First-principles data

crystal	symmetry	functional	maximum on-site magnetic moment [Bohr magnetons]	net magnetization [T]	absolute DOS spin polarization at E_F [%]	energetic preference for ferromagnetism over the lowest-lying alternative ordering [meV per magnetic atom]	measured
Mn3GaC	Pm-3m, No. 221	r2SCAN	3.07	0.00	0.0	-16	ordered moment = 1.8 μB (for Mn, neutron diffraction), saturation moment per atom = 0.852 μB (cubic perovskite, ferromagnetic cubic phase)